| Formula | Symmetry | System | Functional | Remark | Result | measured |
|---|---|---|---|---|---|---|
| wurtzite InP | - | ε_biax = -0.8% in the (11-20) plane | DFT (PBEsol) | - | volume per atom 25.1 Å³ per atom | unstrained InP (F-43m): volume 25.41 Å³/atom (diffraction) |
| Bi4Te3S3 | Pmn2_1, no. 31 | - | r2SCAN+D4 | - | conduction-band effective mass 0.29 m₀ | - |
| tungsten titanium silicide WTiSi2 | P4mm, no. 99 | - | r2SCAN meta-GGA | - | volume per atom 14.3 Å³ per atom | - |
| intermetallic PtPd6Au | Fm-3m, no. 225 | - | HSE06 hybrid DFT | - | volume per atom 15.2 Å³ per atom | - |
| hafnium zirconium nitride HfZr3N | Pm-3m, no. 221 | - | SCAN | - | ΔE_f -0.82 eV per atom | - |
| Rb2KTeH | P4/mmm, no. 123 | uniaxially strained by +2% along [100] | DFT (PBEsol) | - | calculated direct gap E_g,dir 2.548 eV | - |
| chromium nitride CrN | I4/mmm, no. 139 | - | SevenNet-l3i5 (machine-learned potential) | - | volume per atom 9.0 Å³ per atom | CrN (Fm-3m): volume 8.92 Å³/atom (diffraction) |
| TaCu | Pnma | - | DFT (PBEsol) | - | volume per atom 14.7 Å³ per atom | - |
| Cd2GeSiP4 | I-4, no. 82 | - | DFT (PBEsol) | - | lowest optical-branch frequency at the BZ center (negative for an imaginary mode) 62.05 cm⁻¹; κ_l,avg (300 K) 12.87 W/m·K; κ_lat ⊥ c at 300 K 13.19 W/m·K; c-axis κ_lat at 300 K 12.23 W/m·K; mean κ_lat of the monoisotopic crystal at T = 300 K 13.22 W/m·K | - |
| WC-type TaN | - | ε_biax = -0.75% in the (10-10) plane | r2SCAN+SOC | - | volume per atom 10.6 Å³ per atom | unstrained TaN (P-6m2): volume 10.78 Å³/atom (diffraction) |
| AgNCO | Cmcm | - | evGW0@PBEsol | - | calculated direct gap E_g,dir 3.854 eV | - |
| intermetallic WPd2Ag | P4/mmm, no. 123 | - | EAM (force field) | - | volume per atom 16.4 Å³ per atom | - |
| SnPb2CGe2 | I-4m2 | - | r2SCAN meta-GGA | - | volume per atom 26.3 Å³ per atom | - |
| YScCu2O2S2 | P4mm, no. 99 | - | DFT (PBEsol) | doubtful: the cell is unstable against strain in DFT | C11 213.1 GPa; C12 64.90 GPa; C13 67.58 GPa; C33 135.7 GPa; C44 -21.59 GPa | - |
| nickel platinum selenide Ni2PtSe6 | R-3, no. 148 | - | rVV10 | - | bulk modulus K 60 GPa | - |
| TiPdAl | P-62m | - | DFT (PBEsol) | - | DOS near E_F (about ±0.2 eV) 0.747 states/eV per atom; isotropic shear modulus μ (Hill approximation) 49.35 GPa; Young's modulus (Voigt–Reuss–Hill average) 132.7 GPa; C11 247.5 GPa; C12 113.4 GPa; C13 130.3 GPa | - |
| RhPt2Zn | Cmmm | - | DFT-LDA | - | polycrystalline shear wave velocity 2.573 km/s; θ_D from elastic constants 357.4 K | - |
| Pb2GeSn | R-3m, no. 166 | - | rev-vdW-DF2 | - | calculated bandgap energy 0.00 eV | - |
| Mg4ZnS4Te | I-4, no. 82 | - | HSE06 hybrid DFT | - | volume per atom 23.9 Å³ per atom | - |
| magnesium cadmium sulfide MgCdS2 | P3m1, no. 156 | uniaxially strained by -1% along [1-100] | r2SCAN meta-GGA | - | average transverse strain 0.355 % | - |
| Cd3Mg2STe4 | R3m | - | r2SCAN meta-GGA | - | calculated bandgap energy 0.92 eV | - |
| intermetallic Cu2AgSn2 | P-3m1, no. 164 | - | PET-OMAD-S (machine-learned potential) | - | ΔE_f 0.03 eV per atom | - |
| lithium hafnium iridium germanide LiHfIrGe | F-43m, no. 216 | shear strain of +4.5% between the [001] and [110] directions | PET-MAD-S 1.6 (machine-learned potential) | - | E(ε) − E(0) 8.143 meV atom⁻¹; shearing stress 3.853 GPa | - |
| intermetallic TaNbMo2 | Pm, no. 6 | - | vdW-DF-cx | - | DOS near E_F (about ±0.2 eV) 0.654 states/eV per atom; avg. Fermi velocity v_F 6.114 10⁵ m/s | - |
| silver gold selenide Ag3AuSe2 | R32, no. 155 | uniaxially strained by -2% along [11-20] | r2SCAN meta-GGA | - | lowest optical-branch frequency at the BZ center (negative for an imaginary mode) 51.69 cm⁻¹ | - |
| intermetallic WGa2 | Cmcm, no. 63 | lattice parameters set to WAl2 values | DFT (PBEsol) | without LO-TO splitting | highest phonon wavenumber at q = 0 (without LO–TO splitting) 265 cm⁻¹ | - |
| Ti4PAsBiSb | P2/m | +3% biaxial strain in the (001) plane | r2SCAN meta-GGA | - | cell parameter a 6.678 angstrom; cell parameter along the b axis 3.799 angstrom; lattice parameter c 6.630 angstrom; D_calc 6.572 g cm⁻³; average nearest-neighbor distance 2.573 angstrom; minimum first-shell coordination distance d_min of P 2.413 angstrom | - |
| intermetallic Ba2MgIn3 | Cm, no. 8 | - | HSE12s+SOC | - | volume per atom 33.2 Å³ per atom | - |
| yttrium nickel gallium silicide Y3NiGa3Si2 | P-62m, no. 189 | - | DFT (PBEsol) | - | bulk modulus K 95 GPa | - |
| silver aluminum gallium oxide Ag3AlGa2O6 | C2/m, no. 12 | - | r2SCAN meta-GGA | - | D_calc 6.964 g cm⁻³; average nearest-neighbor distance 1.980 angstrom; cell parameter a 5.109 angstrom; cell parameter along the b axis 8.849 angstrom; lattice parameter c 6.412 angstrom; β angle of the conventional unit cell 105.4 degrees | - |
| lithium indium ruthenium hydride LiInRuH6 | P312, no. 149 | - | r2SCAN meta-GGA | - | calculated direct gap E_g,dir 2.288 eV | - |
| barium lutetium oxide Ba3Lu4O9 | R3, no. 146 | uniaxially strained by +1.5% along [1-100] | DFT (PBEsol) | - | lowest optical-branch frequency at the BZ center (negative for an imaginary mode) 32.83 cm⁻¹; orientationally averaged electronic relative permittivity ε_r,∞ 4.395; orientationally averaged refractive index in the long-wavelength limit 2.096 | - |